Formula  Space group  System  Method  Calculated band gap [eV]  expt.
CsAgIBr  Cmcm  -  r2SCAN+rVV10  2.71  -
Ba2UO2Br2F4  I4/mmm  -  HSE06  3.78  -
Rb2PtI6  Fm-3m  -  HSE06  1.02  optical gap = 1.33 eV (powder)
Zn2SnSiSb4  I-4  start: r²SCAN  GW (G₀W₀@r2SCAN)  0.88  -
Na3As (sodium arsenide)  P63/mmc  -  G0W0 with spin-orbit coupling  1.15  -
NaPb4CuTe5  I-4  -  HSE06  1.46  -
KFeSeS  C2/m  -  HSE06  2.20  -
Y2(CO3)3 (yttrium carbonate)  Cm  -  HSE06  6.61  -
BeTe (beryllium telluride)  P4/nmm  -  HSE06+D3  2.17  BeTe (F-43m): band gap = 2.8 eV
InS (indium monosulfide)  Pnnm  -  G0W0 with spin-orbit coupling  2.37  band gap = 2.07 eV (β, orthorhombic, indirect)
chalcopyrite lithium aluminum telluride  -  -  HSE06  3.13  -
ordered Zr0.5Ti0.5O2  Pc  -  HSE06  4.83  Zr0.5Ti0.5O2 (alloy, Pbcn): band gap = 3.65 eV (diffuse reflectance at room temperature)
AgReO4  P3121  -  HSE06  3.83  -
K2InBr3  I4/mmm  -  HSE06  2.57  -
Pb3Sn(CO3)4  R3m  -  HSE06  4.21  -
Rb2NaYCl6  Fm-3m  -  HSE06  6.50  -